* CaZn₂N₂ (P3̄m1): PBE0 formation energy -0.41 eV/atom
* MgIn2S4 (Imma): PBEsol, at 300 K with vibrations, on the crystal relaxed again in that atomic volume 22.2 A^3/atom [experiment: MgIn2S4 (Fd-3m): volume = 21.80 Å³/atom (diffraction)]
* perovskite KCoF3 (Pm-3m): LDA modulus of elasticity in shear (isotropic) 40.0 GPa, Young's modulus (isotropic average) 106 GPa, Poisson's ratio (polycrystalline average) 0.325, C11 178 GPa, C12 62.6 GPa, C13 62.6 GPa [experiment: shear modulus = 36.9 GPa (VRH average of elastic constants of Rousseau et al.), Poisson's ratio = 0.297 (cubic perovskite, 298 K, Hill average of measured single-crystal elastic constants, ultrasonic pulse)]
* TaMn2 (P63/mmc): BEEF-vdW (remark: in its own antiferromagnetic order) net magnetization 0.00 Bohr magnetons per atom
* rutile manganese(II) fluoride (P4₂/mnm): PBEsol+U (remark: of the electrons alone, at long wavelengths, on the crystal relaxed again in that, with a U of 3.9 eV on Mn) index of refraction (n) 1.57, refractive index anisotropy (Δn) 0.0333 [experiment: refractive index = 1.476 (rutile, single crystal), size of the birefringence = 0.029 (at 632 nm)]
* zinc selenide: HSEsol modulus of elasticity in shear (isotropic) 30.4 GPa, Young's modulus (isotropic average) 79.4 GPa, Poisson's ratio (polycrystalline average) 0.305, C11 93.3 GPa, C12 55.1 GPa, C13 55.1 GPa [experiment: shear modulus = 29.1 GPa, Young's modulus = 70 GPa (polycrystal, CVD), Poisson's ratio = 0.28 (sphalerite, CVD material), C11 = 80 GPa (300 K), C12 = 51.5 GPa (cubic)]
* Cr2O3 (R-3c): LDA formation energy -2.20 eV/atom [experiment: formation enthalpy = -1128.4 kJ/mol (hexagonal, 298 K)]
* phenakite-type lithium molybdate: PBE+U formation energy -2.27 eV/atom [experiment: formation enthalpy = -1520 kJ/mol (298.15 K, National Bureau of Standards evaluation of thermochemical measurements)]